First-principles data

PBEsol predicts that the (100) surface of LaAgO in P4/nmm (6.0 Å film) has an ionization energy of 2.5 eV.
r2SCAN gives CuGeAsS in R3m, #160 a density of states within about 0.4 eV of the Fermi level of 0.089 states/eV per atom.
MACE-MPA-0 (machine-learned potential) predicts that neutral O$_{i}$ in ScCu$_2$InO$_4$ in R$\bar{3}$m, #166 (pure-element reservoirs, 32-atom supercell) has a defect formation energy of -0.4 eV.
r2SCAN predicts that Pb$_4$Ge$_2$TeSe$_5$ in C2/m, #12 (remark: doubtful: this method may have relaxed the cell to another structure than the given one) has a calculated band gap of 0.5 eV.
HSE06 predicts that neutral V$_{F}$ in CuF$_3$ in Im$\bar{3}$, #204 (supercell of 32 atoms) (remark: doubtful: the cells may be in different spin or electronic states, so their differences needn't come from the stated change) has a density of states within about 0.4 eV of the Fermi level of 0.233 states/eV per atom.
EV93 predicts that a BaAs$_3$(010) slab in P2$_1$/c, #14 (15.7 Å slab) has a work function of 3.5 eV.
rev-vdW-DF2 gives an Ir$_4$CuAl$_5$(110) slab in P4/mmm, #123 (6.3 Å slab) a density of states within about 0.2 eV of the Fermi level of 0.499 states/eV per atom.
PBEsol+DMFT gives TiWB$_2$ in Pmc2$_1$, #26 a largest lasting moment of a d shell in the paramagnet of 0.069 μB, a largest instantaneous moment of a d shell of 1.557 μB and a mass enhancement of the quasiparticles of 1.044.
PBEsol+DMFT gives Mn3Al9Ga in C2/m (middle pair) a largest lasting moment of a d shell in the paramagnet of 1.030 μB and a largest instantaneous moment of a d shell of 2.158 μB.
rVV10 predicts that TaPt2S2Se4 in Cm has a density of states within about 0.2 eV of the Fermi level of 0.437 states/eV per atom.
HSE06 predicts that Ba2HfTe4 in P21/m has a calculated widest gap near the Fermi level of 2.190 eV and a calculated gap between filled and empty levels of 2.190 eV.
PET-MAD-S 1.6 (machine-learned potential) gives a V$_4$Mo(0001) slab in R$\bar{3}$m, #166 (13.0 Å slab) a surface energy of 3.3 J/m2.
MN15-L gives a substitutional vanadium impurity at the Ta site (site 1 of 2) in CuTaO$_3$ in C2/m, #12 (25% V-doped) a calculated widest gap near the Fermi level of 1.037 eV and a calculated gap between filled and empty levels of 1.037 eV. Experiment gives undoped CuTaO3 (R-3c) a band gap of 2.23 eV (powder, diffuse reflectance).
PBEsol predicts that Cs$_2$NaLiSe$_2$ in P$\bar{4}$m2, #115 has a shear modulus (Hill average) of 10.38 GPa, a Young's modulus (Hill average) of 26.68 GPa, an elastic constant C11 of 36.13 GPa, an elastic constant C12 of 11.33 GPa, an elastic constant C13 of 15.31 GPa and an elastic constant C33 of 29.86 GPa.
MS0 predicts that Tl$_2$MnSnBr$_6$ in R$\bar{3}$, #148 has a net moment of 0.5 μB/atom.
MACE-MPA-0 (machine-learned potential) gives a La$_2$NTe(001) slab in P4/nmm, #129 (9.3 Å slab) a surface energy of 0.2 J/m2.